formula; space group; case; functional; result; measured
B1 H1 O2; Pna2₁; -; r2SCAN+rVV10; volume 6.7 Å³/atom; B1 H1 O2 (P21/c): volume 8.87 Å³/atom (diffraction)
CsAgF5; P21; -; DFT-r2SCAN; "density 4.36 g/cm³; energy above competing phases 26 meV/atom; cohesive energy 2.81 eV/atom"; -
Cr1 Hf1 Si1; Pnma; non-spin-polarized; DFT-r2SCAN; bulk modulus 188 GPa; -
Cu1 La1 Mg1; P6̄2m; -; DFT-r2SCAN; "shear modulus 15 GPa; Young's modulus 42 GPa"; -
Br6 Cr1 Mn2; Pnnm; -; r2SCAN+U+rVV10; "largest atomic moment 4.50 μB; magnetisation 0.00 T; lead of parallel spins over the best other order -20 meV per magnetic atom"; -
Eu3Al2P4; C2/c; -; r2SCAN+rVV10; "largest atomic moment 6.80 μB; magnetisation 1.17 T; size of the spin polarisation at Fermi level 100 %; lead of parallel spins over the best other order 11 meV per magnetic atom"; -
K1 P1 Zn1; P6₃/mmc; -; evGW0; calculated band gap 2.06 eV; -
N2 Sc1 V1; P6₃/mmc; -; DFT-r2SCAN; calculated least direct gap 0.05 eV; -